Calculated properties

In the lab, TbScO3 (Pnma) shows a band gap of 5.61 eV (film, ellipsometry). Within HSE06, TbScO3 (space group Pnma) (remark: 4f levels left out) is found to have a calculated least direct gap of 6.34 eV.
KTl2F3 (space group Immm) was studied in HSE06, where its calculated least direct gap equals 3.83 eV, its calculated band gap with spin-orbit coupling equals 3.61 eV and its calculated least direct gap with spin-orbit coupling equals 3.62 eV.
Within r2SCAN+rVV10, (NH4)2CuF4·2H2O (space group C2/c) is found to have a calculated least direct gap of 1.65 eV.
Ho3ONSe2 (space group C2/m) was studied in HSE06 (remark: 4f levels left out), where its calculated least direct gap equals 2.99 eV.
Within HSE06, Li3Tb2DyS6 (space group C2/m) (remark: 4f levels left out) is found to have a calculated least direct gap of 3.34 eV.
Within HSE06, NH4Zn(HPO4)(H2PO4) (space group P21/c) is found to have a calculated least direct gap of 6.73 eV and a calculated band gap with spin-orbit coupling of 6.70 eV.
Within HSE06, NaCa2BiCl8 (space group P2/m) is found to have a calculated least direct gap of 4.64 eV, a calculated band gap with spin-orbit coupling of 3.63 eV and a calculated least direct gap with spin-orbit coupling of 3.69 eV.
Within HSE06, Ag2CuPSe4 (space group I-4) is found to have a calculated least direct gap of 1.28 eV and a calculated band gap with spin-orbit coupling of 1.23 eV.